Computed values

1. monoclinic HgZnSeS (No. 9), +2.4% uniaxial strain along [010], other dimensions held: Stillinger-Weber (force field) (remark: without LO-TO splitting) top zone-centre optical mode 423 cm-1
2. hexagonal SrMgNI (No. 187): r²SCAN (remark: without LO-TO splitting) top zone-centre optical mode 478 cm-1
3. SrBi2O6 (P-31m), +4.5% biaxial strain in the (10-10) plane: r²SCAN (remark: without LO-TO splitting) top zone-centre optical mode 557 cm-1
4. InAl5P4As2 (P3m1): GFN1-xTB (tight binding) (remark: without LO-TO splitting) top zone-centre optical mode 419 cm-1
5. cubic Ir2Si (No. 225): LDA (remark: without LO-TO splitting) top zone-centre optical mode 396 cm-1
6. rhombohedral Sn4Se3Te (No. 166), -0.75% biaxial strain in the (0001) plane: r²SCAN (remark: without LO-TO splitting) top zone-centre optical mode 156 cm-1
7. hexagonal NaZnBi (No. 186): PET-OMat-S (machine-learned potential) (remark: without LO-TO splitting) top zone-centre optical mode 160 cm-1
8. zinc blende MgSe (No. 216), +2.4% biaxial strain in the (111) plane, other dimensions held: r2SCAN+D3(BJ) (remark: without LO-TO splitting) top zone-centre optical mode 262 cm-1
9. cubic YGaF6 (No. 225): r²SCAN (remark: without LO-TO splitting) top zone-centre optical mode 654 cm-1
10. tetragonal Sc2N (No. 141): PET-OMat-S (machine-learned potential) (remark: without LO-TO splitting) top zone-centre optical mode 439 cm-1
11. VNO (P21/c): r²SCAN (remark: without LO-TO splitting) top zone-centre optical mode 798 cm-1
12. tetragonal BaSb2O6 (No. 123), -2% biaxial strain in the (001) plane: HSE06 (remark: without LO-TO splitting) top zone-centre optical mode 947 cm-1
13. tetragonal Ti3NbC2N2 (No. 99): PBEsol (remark: without LO-TO splitting) top zone-centre optical mode 660 cm-1
14. chalcopyrite ZnSnP2 (No. 122), -1.5% uniaxial strain along [110]: PBEsol (remark: without LO-TO splitting) top zone-centre optical mode 354 cm-1
15. FeCo2PdN (P4/mmm), +1.12% shear strain between [110] and [001]: PBEsol (remark: without LO-TO splitting) top zone-centre optical mode 618 cm-1
16. zinc blende SiGe (No. 216), +3.6% uniaxial strain along [001], other dimensions held: HSE06 (remark: without LO-TO splitting) top zone-centre optical mode 409 cm-1 [experiment: Si0.5Ge0.5 (diamond-type random alloy, Fd-3m): highest zone-centre phonon = 490 cm⁻¹ (film, 300 K, Raman scattering)]
17. rhombohedral La2SeF2Cl2 (No. 166), +1.2% uniaxial strain along [1-100]: PET-MAD-S 1.6+D3(BJ) (machine-learned potential) (remark: without LO-TO splitting) top zone-centre optical mode 307 cm-1
18. monoclinic Ge2TeSe4S2 (No. 5), -2% uniaxial strain along [010]: rVV10 (remark: without LO-TO splitting) top zone-centre optical mode 291 cm-1
19. rhombohedral BAl6P6As (No. 160): PBEsol (remark: without LO-TO splitting) top zone-centre optical mode 704 cm-1
20. orthorhombic ZrGe (No. 62): HSE06 (remark: without LO-TO splitting) top zone-centre optical mode 266 cm-1
21. hexagonal Hf2CP (No. 194): PBEsol (remark: without LO-TO splitting) top zone-centre optical mode 531 cm-1
22. orthorhombic RhCu2Al4 (No. 65): PET-OMAD-S (machine-learned potential) (remark: without LO-TO splitting) top zone-centre optical mode 369 cm-1
23. cubic InN (No. 216), -4.5% biaxial strain in the (110) plane, other dimensions held: GFN1-xTB (tight binding) (remark: without LO-TO splitting) top zone-centre optical mode 472 cm-1 [experiment: InN (F-43m): highest zone-centre phonon = 457 cm⁻¹ (film, Raman scattering)]
24. orthorhombic Sr2Ru4Si2AsP (No. 38), -2% uniaxial strain along [010]: r²SCAN (remark: without LO-TO splitting) top zone-centre optical mode 406 cm-1